Simulation summary

Q: What does GGA-PBEsol give for CsTlCl3 in Fm-3m (+2% uniaxial strain along [110]) (remark: doubtful)?
A: The hole eff. mass (directional harmonic avg.) is 0.570 m_e.

Q: What does HSE06@PBE give for O1 S3 Zn4 in Cm (+2.4% equibiaxial strain in (010), other strain components zero)?
A: The calculated minimum vertical band gap is 1.679 eV.

In experiments on FeF2 (P42/mnm), the ordered moment is 3.93 μB (rutile, single crystal, for Fe, high-energy nonresonant magnetic x-ray diffraction).
Q: What does revPBE give for rutile-type FeF<sub>2</sub>?
A: The maximum local spin moment is 3.482 μB.

Experimentally, Al1 O3 Sc1 (Pnma) has a volume of 9.30 Å³/atom (diffraction).
Task: estimate the SevenNet-l3i5 (machine-learned potential) result for Al1 O3 Sc1 in R3c.
Answer: atomic volume 10.0 Å³/atom

Task: estimate the LDA result for Cr2CO in R-3m (on the lattice of V2CO).
Answer: density of states within about 0.2 eV of the Fermi energy 1.218 states/eV per atom, average Fermi velocity 1.948 10⁵ m/s, spin polarization near E<sub>F</sub> 48.31 % and maximum local spin moment 0.949 μB

As measured, unstrained MgF2 (P42/mnm) has a band gap of 12.2 eV.
Task: estimate the GW (G0W0@PBE) result for rutile MgF<sub>2</sub> in P4<sub>2</sub>/mnm ((001) biaxial strain, ε = +1.5%).
Answer: calculated minimum vertical band gap 11.02 eV

Q: What does GGA-PBEsol give for Mo3CrCN3 in Pm?
A: The calculated electronic band gap is 0.00 eV.

Q: What does GFN1-xTB (tight binding) give for Ge7 Sn5 in R3?
A: The C44 is 20.64 GPa, the ν (Hill average) is 0.344, the calculated Vickers hardness (empirical relation) is 3.515 GPa, the longitudinal wave speed c<sub>L</sub> in a polycrystal is 4.168 km s⁻¹, the polycrystalline transverse sound velocity is 2.031 km s⁻¹ and the elastic Debye temperature θ<sub>D</sub> is 226.4 K.